DFT results

With optB86b-vdW, we obtain for CsPbBr3 [P4/mbm] (+2.4% biaxial strain in the (001) plane) a theoretical VBM–CBM gap of 1.98 eV. Calculations on Ni2CoIn2 [P3m1] with PET-OMat-S (machine-learned potential) yield an average volume per atom of 16.0 Å^3/atom. Calculations on awaruite (FeNi3) (+1.5% biaxial strain in the (111) plane) with EAM (force field) yield an average volume per atom of 10.6 Å^3/atom. In the lab, unstrained FeNi3 (Pm-3m) shows a volume of 11.14 Å³/atom (diffraction). Calculations on Al12Nb2Ta [Cm, No. 8] with DFT-r2SCAN yield a density of 4.572 g cm⁻³, a nearest-neighbor distance averaged over all atoms of 2.672 Å, a lattice constant a of 5.358 Å, a unit cell dimension b of 17.94 Å, a lattice constant c of 5.306 Å and a β (conventional cell) of 100.4 deg. Calculations on C22H12S4 [P-1, No. 2] (at 4 GPa) with SCC-DFTB+LJ (tight binding) yield a m_e* of 2.85 m₀. Calculations on Cu2MoHf5 [I4/mmm, No. 139] with OFR2 (remark: doubtful: it includes the strain energy of another functional's geometry) yield an E_f of -0.01 eV atom⁻¹. With r2SCANh, we obtain for LaPS [Pnma, No. 62] (+3% uniaxial strain along [100]) a theoretical VBM–CBM gap of 0.89 eV. Calculations on VNbO4 [C2/c] with DFT-r2SCAN yield an E_f of -2.79 eV atom⁻¹. Calculations on SnGe5Se5Te [P2/m, No. 10] (at 1 GPa) with DFT-r2SCAN yield a lattice constant a of 7.001 Å, a unit cell dimension b of 4.046 Å, a lattice constant c of 9.897 Å, a density of 5.949 g cm⁻³, a nearest-neighbor distance averaged over all atoms of 2.809 Å and a shortest Te–X distance (X in the first shell) of 2.890 Å. Calculations on Zn2GeO4 [I-42d, No. 122] with MACE-MPA-0 (machine-learned potential) yield an average volume per atom of 12.6 Å^3/atom. Measurements on Zn2GeO4 (R-3) find a volume of 13.41 Å³/atom (diffraction). With DFT-r2SCAN, we obtain for Ga3Al3Mn2 [C222, No. 21] (+1.2% biaxial strain in the (001) plane) a theoretical VBM–CBM gap of 0.00 eV. Calculations on SrB2O4 [Cccm, No. 66] with DFT-r2SCAN yield an energy at which optical absorption first reaches 10 per micrometre of 8.684 eV, a reflectance at 589 nm of 6.420 %, a real refractive index (589 nm) of 1.679, an imaginary part of the refractive index at 589 nm of 0.000, a real refractive index (193 nm) of 1.830 and an imaginary part of the refractive index at 193 nm of 0.050. Measurements on SrB2O4 (Pbcn) find a refractive index of 1.65 (powder, at 589 nm, middle principal value, grain immersion). With DFT-HSE06, we obtain for SnPbGe4Si10 [Amm2] (+1.5% biaxial strain in the (010) plane, other dimensions held) a theoretical minimum vertical band gap of 0.956 eV. Calculations on cubic quadruple perovskite Mn7LaO12 (at 6 GPa) with DFT-r2SCAN yield an average volume per atom of 10.1 Å^3/atom. Calculations on Sn2GeSi [R-3m, No. 166] with PET-OMat-S (machine-learned potential) (remark: without LO-TO splitting) yield a highest Γ-point phonon frequency of 346 cm^-1. With PET-OMat-S (machine-learned potential), we obtain for PdPt5Ge3 [Amm2, No. 38] (remark: without LO-TO splitting) a highest Γ-point phonon frequency of 242 cm^-1.